Simulation summary

| Crystal | Space group | Case | Theory | Computed energy gap [eV] | experiment |
|---|---|---|---|---|---|
| GaBiSe2Te | P3m1 | +1.6% biaxial strain in the (0001) plane, other dimensions held | PBEsol+D3(BJ) | 0.00 | - |
| Sc4Pd5In | P4/mmm | - | LDA (VWN) | 0.00 | - |
| Zr3Mn2Cu | Cmmm | - | DFT (PBEsol) | 0.00 | - |
| CsHgNO3Cl2 | P6_3/mmc | - | CAM-B3LYP | 8.35 | band gap 3.1 eV |
| KSmSe2 | R-3m | on the lattice of KSmTe2 | PBEsol+SOC | 0.00 | - |
| In2ScBN4 | R3m | - | HSE06 hybrid DFT | 1.76 | - |
| zircon-type ScVO4 | - | -1.2% uniaxial strain along [001] | r2SCAN meta-GGA | 3.03 | unstrained ScVO4 (I41/amd): optical gap 3.49 eV (77 K, lowest band of the luminescence excitation spectrum) |
| C7H5Br2NO2 | P-1 | at 3 GPa | HSE06+D3 | 3.62 | - |
| Ca3ZnO | Pm-3m | - | HISS | 0.00 | - |
| HfSnS4 | P-3m1 | - | r²SCAN+D3(BJ) | 1.39 | - |
| MgLa2O4 | Cmce | - | DFT (PBEsol) | 3.30 | - |
| C24H15PF6O8S8 | P-1 | - | HSE06+D3(BJ) | 0.26 | - |